First-principles data

At the OFR2 level, 1T-titanium ditelluride [No. 164] shows a ΔEf of -0.79 eV/atom. In the lab, it shows a formation enthalpy of -50.9 kcal/mol.
According to HSE06, omeiite (OsAs2) has a cell parameter a of 5.399 Å and a c-axis lattice parameter of 3.012 Å. Measurements on it find a = 5.406, b = 6.175, c = 2.994 Å (298 K, diffraction, on the paper's own axes).